Compound, Space group, Case, Theory, Remark, Result, lab value
Se1 Te1 Zr1, -, sheet, r²SCAN, doubtful, ionization potential 5.75 eV, -
Au2 Cu1 In3 Pd1 Sn1, Pm, "(2,2) superlattice", r2SCAN+SOC, doubtful: it includes the strain energy of another functional's geometry, energy of formation -0.21 eV per atom, -
MnBi2Te4, -, "sheet, two layers, turned 180°, Te over Te", PBE+D3(BJ), -, lattice constant a 4.250 Å; mean distance to the nearest neighbour 2.962 Å; height between the outermost atoms 25.45 Å; spacing of the two layers' centres 14.61 Å, -
Be4 Cd1 Cu1, F-43m, -, PBE, -, volume 10.5 Å³ per atom, -
Cu2 Ga1 In1 O4, P-6m2, "(2,2) superlattice", PBE, -, volume 12.9 Å³ per atom, -
Ge2 O8 Si1 Sn1, P1, "(2,2) superlattice", PBEsol, -, hole mass (harmonic mean over directions) 3.526 m_e, -
In3GaSe2S2, P3m1, -, r2SCAN+D3(BJ), -, volume 26.7 Å³ per atom, -
Mn3 Sn1, P6₃/mmc, -, r²SCAN, -, density of states within about 0.4 eV of the Fermi level 0.827 states/eV per atom; spin polarisation near the Fermi level -30.89 %; largest spin moment on one atom 3.106 μB, "ordered moment = 3 μB (hexagonal, AB-stacked breathing kagome, for Mn, neutron diffraction)"
Nb1 S2 Se2 W1, Pm, -, PBE+D3(BJ), -, energy of formation -0.87 eV per atom, -
InGaAl2N4, Pm, 1 + 1 superlattice, PBEsol, -, mean electron mass 0.21 electron masses, -
S3 Se1 Sn1 Zr1, P3m1, -, LDA, -, theoretical band gap 0.31 eV, -
WSe2, -, "sheet, two layers, parallel, Se over W", r²SCAN, -, theoretical band gap 1.54 eV, -
TaN, P-62m, -, PBEsol, -, density of states within about 0.4 eV of the Fermi level 0.111 states/eV per atom, -
In2 S1 Se1, -, sheet, PBE+D3(BJ), doubtful, electron affinity 4.54 eV, -
Ge1 Si7 Ta2 W2, Pm, "(2,2) superlattice", PBEsol, -, volume 14.1 Å³ per atom, -
Sb2 Se3, -, "sheet, 2L, parallel, top-layer Se over bottom-layer Sb", revPBE+D3(BJ), -, ionization potential 5.06 eV, -
Li4ZnFeO4, P-3m1, 2 + 2 superlattice, PBEsol, -, net moment 0.40 μB per atom, -
Ag1 Li2 Sb1, Fm-3m, -, AM05, -, theoretical band gap 0.00 eV, -
Mo1 Te2, -, "sheet, two monolayers stacked with a 180° twist, tellurium over hollow sites", r²SCAN, -, ionization potential 5.02 eV, -
S2 W1, -, "sheet, bilayer, 180° twist, S on top of S", LDA, -, ionization potential 5.80 eV, -
Ge4 La1 Y1, P6/mmm, "(2,2) superlattice", PBEsol, -, energy of formation -0.64 eV per atom, -
Sb2 Se2 Te1, -, sheet, LDA, -, energy of formation -0.13 eV per atom, -
Bi1 Pd1 Pt1 Sn1, P3m1, "(1,1) superlattice", r²SCAN, -, volume 21.5 Å³ per atom, -
fcc Ir, Fm-3m, -, SevenNet-l3i5 (machine-learned potential), -, volume 14.6 Å³ per atom, volume = 14.15 Å³/atom (diffraction)